CNRbS in No. 57 was studied in GGA-PBEsol, where its mean atomic volume equals 23 Å^3/atom.
CaSb4 in P21/c was studied in HSE06 hybrid DFT, where its mean atomic volume equals 36 Å^3/atom.
CuPS3 in No. 136 (at 2 GPa) was studied in GGA-PBEsol, where its mean atomic volume equals 19 Å^3/atom.
As2SSe2 in No. 166 was studied in PBEsol+D3(BJ), where its mean atomic volume equals 21 Å^3/atom.
CTi2 in No. 164 was studied in GGA-PBEsol, where its mean atomic volume equals 13 Å^3/atom.
Within GGA-PBEsol, Se2Sr in No. 58 is found to have a mean atomic volume of 32 Å^3/atom.
Ge5SSe2Te2 in No. 166 (at 1 GPa) was studied in GGA-PBEsol, where its mean atomic volume equals 22 Å^3/atom.
Within r2SCAN meta-GGA, GaSi3Sr4 in No. 25 (-1% uniaxial strain along [001]) is found to have a mean atomic volume of 28 Å^3/atom.
Within GGA-PBEsol, FeIr2Ga3 in P4/mmm is found to have a mean atomic volume of 13 Å^3/atom.
Within GGA-PBEsol, Ni7Ti2 in No. 12 is found to have a mean atomic volume of 11 Å^3/atom.
Measurements on unstrained Co2FeGa (Fm-3m) find a volume of 11.80 Å³/atom (diffraction). Within PET-OMat-S (machine-learned potential), Heusler Co2FeGa (-1.6% biaxial strain in the (001) plane) is found to have a mean atomic volume of 12 Å^3/atom.
In experiments on CaO3Zr (Pnma) at ambient pressure, the volume is 12.87 Å³/atom (diffraction). orthorhombic CaO3Zr (at 12 GPa) was studied in GGA-PBEsol, where its mean atomic volume equals 12 Å^3/atom.